DFT results

DFT-PBEsol predicts that W2TeMoO12 in Pmmm (4.5 GPa) has a volume per atom of 13.4 Å^3/atom.
As measured, unstrained PbTiO3 (P4mm) has a volume of 12.63 Å³/atom (diffraction). DFT-PBE predicts that tetragonal lead titanate (-1.2% (100) biaxial strain) has a volume per atom of 13.8 Å^3/atom.
PBE+D3(BJ) gives HfSeTe in P2/m (uniaxially strained by -2.4% along [100]) a longest Te–neighbour distance in the first coordination sphere of 2.863 Å and an average transverse strain of 0.220 %.
PET-OMAD-S (machine-learned potential) predicts that AgSn in P3m1 has a volume per atom of 21.4 Å^3/atom.
DFT-PBEsol gives Ba2ZrTiO6 in P4/mmm (+1% biaxial strain in the (100) plane) (remark: doubtful) a hole effective mass (harmonic mean over directions) of 1.173 m_e.
r2SCAN+rVV10 predicts that CdIn2SnO4 in P-3m1 has a calculated VBM–CBM gap of 0.00 eV.
MACE-MPA-0 (machine-learned potential) gives FeMn7C2 in P4/mmm a volume per atom of 10.7 Å^3/atom.
DFT (r2SCAN) gives O3-NaCrO2 in R-3m (remark: not the ground state) a largest local magnetic moment (spin contribution) of 2.895 Bohr magnetons.
DFT-PBEsol gives KLaSn2O6 in P4/mmm a volume per atom of 13.4 Å^3/atom.
DFT-PBEsol gives VPF in Cmmm (on the lattice of NbPF) a magnetic moment of 0.44 μB/atom.
MACE-MPA-0 (machine-learned potential) predicts that Ge5Si9 in R3m (-1.5% (10-10) biaxial strain) has a volume per atom of 20.9 Å^3/atom.
PET-MAD-S 1.6 (machine-learned potential) predicts that InGa2AlSb4 in R3m has a B_0 of 47 GPa.
WC gives LuYCo4 in F-43m (no spin) (remark: doubtful: it includes the strain energy of another functional's geometry) a total energy with respect to the ferromagnetically initialised solution of 12.25 meV per Co atom.
AM05 gives SrCu2S2 in I4/mmm (in the unit cell of BaCu2S2) a B_0 of 56 GPa.
MACE-MPA-0 (machine-learned potential) gives TaNbO5 in Pm (uniaxially strained by -0.75% along [100]) (remark: doubtful) a total energy per atom referenced to zero strain of 0.450 meV atom⁻¹ and a stress along the uniaxial loading direction (positive for tension) of -1.341 GPa.
PET-OMAD-S (machine-learned potential) predicts that SnGe in Fmmm (+2.25% shear strain between [010] and [100]) (remark: without LO-TO splitting) has a top zone-centre optical mode of 203 cm-1.
Experiment gives InSe (R3m) a smallest direct gap of 1.35 eV (rhombohedral). PBE+D3 gives rhombohedral indium monoselenide a calculated direct band gap of 0.261 eV.
PET-OMAD-S (machine-learned potential) gives Li2PbSn in P4/mmm an enthalpy of formation of -0.32 eV/atom.
DFT-PBE predicts that Hf3ZrO8 in P-4m2 (+2.4% biaxial strain in the (001) plane, other dimensions held) has an average nearest-neighbor distance of 2.088 Å, a shortest Hf–neighbor distance in the first coordination shell of 2.086 Å and a longest Hf–neighbour distance in the first coordination sphere of 2.087 Å.
DFT (r2SCAN) predicts that cubic perovskite yttrium orthoaluminate has a hole effective mass (harmonic mean over directions) of 0.757 m_e.
SevenNet-l3i5 (machine-learned potential) predicts that BaPbF4 in R-3m (in the unit cell of SrPbF4) has a lowest q = 0 optical phonon frequency ν_opt (minus sign if imaginary) of 52.74 cm-1.
DFT (r2SCAN) predicts that InGa2Sb3 in I-4m2 (-1.2% (100) biaxial strain) (remark: without LO-TO splitting) has a top zone-centre optical mode of 221 cm-1.
DFT-PBEsol gives rock-salt titanium nitride in Fm-3m (remark: without LO-TO splitting) a top zone-centre optical mode of 536 cm-1.
vdW-DF-C09 predicts that rutile iridium oxide (-1.5% (001) biaxial strain) has a lowest q = 0 optical phonon frequency ν_opt (minus sign if imaginary) of 134.9 cm-1.
SevenNet-0 (machine-learned potential) predicts that Ta2WRu9 in P4/mmm (+1% biaxial (001) strain at constant perpendicular cell length) has a total energy per atom referenced to zero strain of 5.304 meV atom⁻¹ and a mean in-plane stress (negative in compression) of 5.634 GPa.
DFT-PBE gives RuNiGe2 in P4/mmm (+1.5% biaxial strain in the (001) plane) a strain perpendicular to the (001) plane of -1.788 %.
DFT (r2SCAN) gives Si3P4 in I-43d (remark: doubtful) a density of states N(E) averaged over approximately E_F ± 0.4 eV of 0.206 states/eV per atom.
rigid-ion Morse (force field) gives SrCaZr2O6 in I-42m (uniaxially strained by -2% along [001]) a volume per atom of 13.5 Å^3/atom.
PBEsol0 predicts that Sc5InN6 in P2/m has a calculated VBM–CBM gap of 2.21 eV.
DFT-PBE predicts that In4AlGaN6 in Cm has an average electron effective mass of 0.06 m_e.
revTPSS predicts that NbMoN2 in P-3m1 (uniaxially strained by -3% along [0001]) has a density of states N(E) averaged over approximately E_F ± 0.2 eV of 0.400 states/eV per atom.
DFT-PBE predicts that 1T-rhodium ditelluride has a density of states N(E) averaged over approximately E_F ± 0.2 eV of 0.566 states/eV per atom and an average Fermi velocity of 5.911 10⁵ m/s.